SmCuTeS (Pbca): calculated and measured properties

Volume: calculated: r2SCAN meta-GGA 22.72 Å³/atom | measured: 22.36 Å³/atom (153 K, diffraction)